Calculated properties

1. CdHgS2 (P3m1), (11-20) surface, 6.2 Å film: DFT (PBEsol) electron affinity 4.3 eV
2. ZnI2O6 (P3), atomically thin sheet, 1-layer-thick film: PBE+D3(BJ) (remark: doubtful) electron affinity 1.6 eV
3. Al2O3, slab model of the (0001) surface, ca. 9 Å thick: DFT (PBE) electron affinity 1.7 eV
4. ZrPtS2Se2 (Pm), sheet, 2 layers: rev-vdW-DF2 (remark: doubtful) electron affinity 5.6 eV
5. GeSb2Te4 (R3m), atomically thin sheet, 1-layer-thick film: DFT-LDA (remark: doubtful) electron affinity 5.0 eV
6. (100)-oriented ordered Hf0.5Zr0.5O2 surface (Pmmn), slab thickness = 3.6 Å: rev-vdW-DF2 electron affinity 2.8 eV
7. (11-20)-oriented ordered Ge0.75Si0.25 surface (P3m1), 8.0 Å slab, dangling bonds saturated with H: HSE06 hybrid DFT electron affinity 3.1 eV
8. (10-10)-oriented 2H-SiC surface (P63mc), 10.7 Å slab, dangling bonds saturated with H: HSE06@PBE electron affinity 1.8 eV
9. Sb2S3 (Pnma), atomically thin sheet, 3-layer slab: DFT (PBE) electron affinity 4.4 eV
10. gamma-InSe, atomically thin sheet, 2-layer slab: rev-vdW-DF2 electron affinity 4.9 eV [measured: InSe (layered, R3m): electron affinity = 4.45 eV (few layers)]
11. HfPtS2Se2 (Pm), atomically thin sheet, 2-layer slab: PBE+D3(BJ) (remark: doubtful) electron affinity 4.7 eV
12. ordered In0.5Al0.5N, slab model of the (11-20) surface, about 8 Å thick, orientation given in the ordered crystal's axes, with yttrium in place of the outermost indium: DFT (PBE) electron affinity 1.8 eV
13. YTaO4 (P21), (100) surface, 15.3 Å film: r2SCAN meta-GGA electron affinity 3.6 eV
14. (100)-oriented In2GaP3 surface (I-4m2), slab thickness = 4.0 Å: HSE06@PBE electron affinity 3.5 eV
15. HfSnO4 (Cmmm), (100) surface, 6.8 Å film: DFT (PBE) electron affinity 6.0 eV
16. (010)-oriented LiInSe2 surface (Pna21), slab thickness = 4.3 Å: DFT (PBE) electron affinity 3.9 eV